Calculated properties

fluorite CdF2 (Fm-3m, No. 225) by r2SCAN0 => atomic volume 12.8 Å³ per atom [expt.: volume 13.03 Å³/atom (diffraction)]
Na3Li(SO4)2·6H2O (R3c) by BEEF-vdW => bulk elastic modulus 29 GPa
delafossite CuInO2 (R-3m) by vdW-DF3-opt2 (remark: without LO-TO splitting) => maximum zone-center phonon frequency (no LO-TO splitting) 644 cm-1 [expt.: highest zone-centre phonon 678 cm⁻¹ (3-layer polytype, powder, Raman)]
orthorhombic PdSe2 (Pbca) by GGA-PBEsol (remark: the same as without the splitting, since it is a metal in PBEsol) => highest Γ-point phonon frequency including LO-TO splitting 196 cm-1
chalcopyrite CuGaS2 (I-42d), on the r2SCAN structure by GLLB-SC => calculated Eg 2.18 eV [expt.: band gap 2.38 eV (chalcopyrite, 298 K)]
LiYF4 (I41/a, No. 88) by r²SCAN => atomization energy per atom 5.59 eV per atom
rhombohedral LaAlO3 (R-3c) by r2SCAN+D3 => atomic volume 10.8 Å³ per atom [expt.: volume 11.05 Å³/atom (diffraction)]
Sr2CaWO6 (P21/c, No. 14) by PBE+D3 => unit-cell parameter a 5.755 angstrom, cell parameter along the b axis 5.887 angstrom, c 10.024 angstrom, lattice parameter β 125.18 ° [expt.: a = 5.77, b = 5.854 Å (powder X-ray diffraction, on the paper's own axes)]